Q: What does r²SCAN+rVV10 give for 1T-TiSe2?
A: The bulk over shear modulus is 1.46, the longitudinal sound speed is 3.68 km/s, the transverse sound speed is 2.20 km/s, the mean sound speed is 2.44 km/s, the Debye temperature is 259 K and the minimum lattice thermal conductivity is 0.57 W/(m K).
In experiments on it, the Debye temperature is 244 K (hexagonal layered, charge density wave state, ceramic, calorimetric, low-temperature heat capacity fit).

Q: What does r²SCAN+U+rVV10 give for MnInBr3 (space group Pnma)?
A: The mean Bader charge (Mn) is 1.35 e, the mean Bader charge (In) is 0.75 e and the mean Bader charge (Br) is -0.70 e.

Task: estimate the r²SCAN result for tetragonal Zr5Ru4Ag (space group P4/mmm).
Answer: states at the Fermi level per eV per atom of its element (Zr 4d) 0.49, states at the Fermi level per eV per atom of its element (Ru 4d) 0.21 and states at the Fermi level per eV per atom of its element (Ag 4d) 0.082

Task: estimate the r²SCAN result for monoclinic Ca2LaNi4In2 (space group C2/m).
Answer: width of hyperbolic range 0.00 eV and mean interband ε2 from 800 to 2500 nm 31

Q: What does r²SCAN give for tetragonal Sr5Sn2Bi (space group I4/mcm)?
A: The field gradient Vzz (Sn) is 23.2 ×10²¹ V/m², the field gradient's asymmetry (Sn) is 0.24, the field gradient Vzz (Bi) is 5.35 ×10²¹ V/m², the field gradient's asymmetry (Bi) is 0.00, the quadrupole coupling size (Bi) is 54.6 MHz and the highest NQR line (Bi) is 9.10 MHz.

Task: estimate the r²SCAN result for P-phase NaNbO3 (space group Pbcm).
Answer: electrons per atom (filled shells, Nb 4d) 2.5, band centre from the valence band top (filled shells, Nb 4d) -3.47 eV, electrons per atom (filled shells, O 2p) 4.9 and band centre from the valence band top (filled shells, O 2p) -2.04 eV

Task: estimate the r²SCAN result for monoclinic ScPd8Ag2 (space group C2/m).
Answer: formation energy -0.35 eV/atom

Q: What does r²SCAN+rVV10 give for monoclinic BaSrAs4 (space group Pm)?
A: The colour CIELAB (L*) is 65, the colour CIELAB (a*) is 1, the colour CIELAB (b*) is -1 and the colour CIELAB (C*) is 1.

Task: estimate the r²SCAN+rVV10 result for Ca2AgAuBi2 (space group Pm).
Answer: mean Bader basin volume (Ca) 14.5 Å³, mean Bader basin volume (Ag) 25.7 Å³, mean Bader basin volume (Au) 29.8 Å³ and mean Bader basin volume (Bi) 39.0 Å³

Task: estimate the r²SCAN result for ZrCuSiAs-type LaMnAsO.
Answer: elastic constant (C11) 158 GPa, elastic constant (C12) 37.7 GPa, elastic constant (C13) 46.5 GPa, elastic constant (C33) 96.8 GPa, elastic constant (C44) 36.3 GPa and elastic constant (C66) 54.7 GPa

Q: What does r²SCAN give for monoclinic Zr2Rh2Ga3 (space group C2/m)?
A: The mean Bader charge (Zr) is 1.61 e, the mean Bader charge (Rh) is -1.42 e and the mean Bader charge (Ga) is -0.13 e.

Task: estimate the r²SCAN result for orthorhombic Ca7HfN6 (space group Ibam).
Answer: bulk over shear modulus 1.93, longitudinal sound speed 6.19 km/s, transverse sound speed 3.43 km/s, mean sound speed 3.82 km/s, Debye temperature 441 K and minimum lattice thermal conductivity 1.1 W/(m K)

Q: What does HSE06 give for monoclinic Cu2Co3Mn3O16 (space group Cm)?
A: The calculated band gap is 1.43 eV.

Q: What does r²SCAN+rVV10 give for Rb2SiBr6 (space group Fm-3m)?
A: The mean Bader charge (Rb) is 0.86 e, the mean Bader charge (Si) is 2.36 e and the mean Bader charge (Br) is -0.68 e.

Q: What does r²SCAN give for orthorhombic La2Rh2In (space group Immm)?
A: The bulk modulus is 90 GPa.

Task: estimate the r²SCAN result for rhombohedral BaSi(BO3)2 (space group R-3).
Answer: quadrupole coupling size (O) 5.37 MHz and highest NQR line (O) 1.44 MHz

Task: estimate the r²SCAN+rVV10 result for triclinic AsHSe2 (space group P-1).
Answer: electrons per atom (filled shells, As 4s) 1.8, band centre from the valence band top (filled shells, As 4s) -11.00 eV, electrons per atom (filled shells, As 4p) 2.8, electrons per atom (filled shells, H 1s) 0.6, band centre from the valence band top (filled shells, H 1s) -5.48 eV and electrons per atom (filled shells, Se 4p) 4.3

Task: estimate the r²SCAN+U result for SrMoF6 (space group R-3).
Answer: electron mass (in the ab plane) 48 m_e and electron mass (along c) 20 m_e

Q: What does r²SCAN give for Ru2GeP (space group P21/c)?
A: The mean interband ε2 from 800 to 2500 nm is 23.

Task: estimate the r²SCAN result for monoclinic Rb3ReBr2F6 (space group C2/m).
Answer: magnetisation 0.067 T

Task: estimate the r²SCAN result for CuZnAl (space group P21/m).
Answer: width of hyperbolic range 0.00 eV and mean interband ε2 from 800 to 2500 nm 70

Q: What does r²SCAN give for GaTi4Se8 (space group F-43m)?
A: The largest spin moment within a sphere is 0.55 μB and the best other order less best altermagnet is -36 meV per magnetic atom.

Q: What does r²SCAN give for Ca4MgAl3 (space group Pbcm)?
A: The shear modulus is 26.8 GPa, the Young's modulus is 64.9 GPa, the Poisson ratio is 0.21, the density is 2.02 g/cm³, the hydrostatic bulk modulus is 37.3 GPa and the universal anisotropy index is 0.20.

Q: What does r²SCAN+rVV10 give for rhombohedral CaSn(H2PO2)6 (space group R-3)?
A: The electrons per atom (filled shells, Sn 5s) is 0.6, the band centre from the valence band top (filled shells, Sn 5s) is -7.88 eV, the electrons per atom (filled shells, Sn 5p) is 1.0, the band centre from the valence band top (filled shells, Sn 5p) is -5.37 eV, the electrons per atom (filled shells, H 1s) is 1.0 and the band centre from the valence band top (filled shells, H 1s) is -3.97 eV.